crystal  symmetry  case  functional  remark  result  observed
AsP3  R3m  Se_{As} defect, substituted fraction x = 1/16  r2SCAN+D3(BJ)  -  density of states within about 0.4 eV of the Fermi level 0.184 states/eV per atom  -
IrSeSn (100) surface  P21/c  11.8 Å slab  DFT-r2SCAN  -  ionization potential 4.3 eV  -
wolframite-type InNbO4  -  Ag_{In} defect, x_Ag = 12.5%  DD-RSH-CAM  doubtful: the cells may differ in a second way, such as a distortion that only some of them made, so their differences needn't come from the stated change  calculated widest gap near the Fermi level 3.032 eV; calculated gap between filled and empty levels 3.032 eV  -
Co5Ni4Pt4 (101) surface  I4/m  10.2 Å slab  DFT-PBEsol  -  surface energy 2.7 J/m2  -
Y6BS5  C2/m  (010) surface, 11.6 Å film  DFT-r2SCAN  -  density of states within about 0.2 eV of the Fermi level 0.453 states/eV per atom  -
H2CuFe2As2O10  P-1  -  PBEsol+DMFT  not the ground state  largest lasting moment of a d shell in the paramagnet 4.718 μB; largest instantaneous moment of a d shell 4.745 μB  -
tetragonal Ge2Mo  -  -  DFT-PBEsol  -  volume 15 Å³/atom  Ge2Mo (Pnma): volume 15.65 Å³/atom (diffraction)
Ba8Au5Ag  I-4  neutral Ag-on-Au antisite (site 1 of 2), 28-atom cell  DFT-r2SCAN  -  mean outward shift of the defect site's first shell of neighbours 0.035 Å; largest shift of a host atom 0.049 Å  -
AlMg3Zn (100) surface  C2/m  10.4 Å slab  PET-OMat-S (machine-learned potential)  -  surface energy 0.6 J/m2  -
Mn2O7PV  Cm  -  DFT-HSE06  -  lattice constant a 6.730 Å; lattice constant b 8.647 Å; lattice constant c 4.747 Å  -
GeSeSnTe  R3m  -  MACE-MPA-0 (machine-learned potential)  -  volume 29 Å³/atom  -
AsGaIn3P3  P3m1  -  DFT-r2SCAN  -  lattice constant a 4.120 Å; lattice constant c 13.61 Å  -
Al4Au2Sc3  C2/m  -  DFT-r2SCAN  -  density 6.372 g/cm³; mean distance to the nearest neighbour 2.688 Å; lattice constant a 10.07 Å; lattice constant b 4.450 Å; lattice constant c 8.309 Å; β of the conventional cell 116.9 °  -
OPb2Ti6  P-3m1  Bi_{Pb} defect, substituted fraction x = 1/6  DFT-PBEsol  -  density of states within about 0.4 eV of the Fermi level 1.039 states/eV per atom  -
Al3Ti  I4/mmm  -  rMS-RPBEl  -  density of states within about 0.4 eV of the Fermi level 0.384 states/eV per atom  -
AgCl  -  (001)-oriented slab, ~8 Å thick, outermost Ag replaced by Rb  DFT (LDA)  -  density of states within about 0.2 eV of the Fermi level 0.109 states/eV per atom  -